Calculated properties

Mg₂CdZn₃Se₆ (P3m1, trigonal); GGA-PBEsol; calculated band-gap energy 0.00 eV
F (R-3m, rhombohedral); LC-ωPBE (remark: doubtful: the result may owe much to the strain of another method's geometry); calculated band-gap energy 12.11 eV
LaAg₂Al₂ (I4/mmm, tetragonal), at 1.5 GPa; AM05; calculated band-gap energy 0.00 eV
wurtzite CdTe (P63mc), +1.5% biaxial strain in the (11-20) plane; HSE; calculated band-gap energy 1.40 eV [measured: CdTe (P63mc): band gap = 1.47 eV (film, UV-Vis absorption)]
SrLaAuSTe₂ (Cmcm, orthorhombic), +0.8% (001) biaxial strain; PBEsol+D3; calculated band-gap energy 0.77 eV
Ga₂AlIn₅N₈ (P1, triclinic); HSE; calculated band-gap energy 1.62 eV
LiFe2Si (Fm-3m); HSE; calculated band-gap energy 0.00 eV
Ni₈B₃C (P422, tetragonal); HISS; calculated band-gap energy 0.00 eV
BiTaO4 (Cm); HSE; calculated band-gap energy 4.15 eV [measured: BiTaO4 (phase not stated): band gap = 2.6 eV]
Ba₂AgCuAl₆ (R-3m, rhombohedral); HISS; calculated band-gap energy 0.00 eV
LuIn₂AuO₆ (P-1, triclinic); SCAN+rVV10; calculated band-gap energy 2.02 eV
BeZn3S2Se2 (Cmm2); AM05; calculated band-gap energy 2.14 eV
Ga₄GeSb₂Te (I-42m, tetragonal); r²SCAN; calculated band-gap energy 0.48 eV
Ti₅W₄ (P-3m1, trigonal); HSE; calculated band-gap energy 0.00 eV
SnVAsO₆ (P312, trigonal); PBEsol+SOC (remark: not the ground state); calculated band-gap energy 0.00 eV
L12 Pd₃Sn (Pm-3m, cubic), +1.5% (111) biaxial strain; r²SCAN+SOC; calculated band-gap energy 0.00 eV
BeHg₄Se₅ (I-4, tetragonal), +1% (001) biaxial strain; PBE0; calculated band-gap energy 1.15 eV
SiP (R-3m, rhombohedral), at 3 GPa; GW (G0W0@HSE06); calculated band-gap energy 0.60 eV [measured: SiP (Cmc21) at ambient pressure: band gap = 1.71 eV]
InGaAl₂Sb₄ (P3m1, trigonal); HSE; calculated band-gap energy 0.59 eV
AgAlO2 (P63/mmc); PBE0; calculated band-gap energy 3.72 eV [measured: AgAlO2 (Pna21): optical gap = 2.95 eV (at an unstated temperature, on a powder)]
Ti₃Au (Cmcm, orthorhombic), at the lattice parameters of Ti₃Rh; HSE; calculated band-gap energy 0.00 eV [measured: unstrained Ti3Au (A15, Pm-3n): band gap = 0 eV (a metal, no gap)]
ordered Ta₀.₅Nb₀.₅ (P2₁/m, monoclinic); SCAN+rVV10; calculated band-gap energy 0.00 eV
D022 NbAl₃ (I4/mmm, tetragonal); HISS; calculated band-gap energy 0.00 eV [measured: NbAl3 (phase not stated): band gap = 0 eV (metallic, no gap)]
LiCo2GaO4 (I-42m); HSE (remark: not the ground state); calculated band-gap energy 2.73 eV
SrRhGe₃ (I4mm, tetragonal); DFT-LDA; calculated band-gap energy 0.00 eV
BaSrGa2Si2 (P4mm); HISS; calculated band-gap energy 0.00 eV
NaMnCl3 (R-3), +3% biaxial strain in the (11-20) plane; HSE; calculated band-gap energy 5.05 eV
β-Ge₃N₄ (P6₃/m, hexagonal), [1-100], [11-20] shear strain component = +2.4%; CAM-B3LYP; calculated band-gap energy 6.95 eV
Pd4S (P-421c), +2.4% uniaxial strain along [100]; GGA-PBEsol; calculated band-gap energy 0.00 eV
NbV3Fe4Sb4 (P-43m); HSE; calculated band-gap energy 1.30 eV
GaAlAsSb (R3m); HSE; calculated band-gap energy 0.42 eV
K₂TlIn₃Br₆ (C2, monoclinic); HSE; calculated band-gap energy 2.87 eV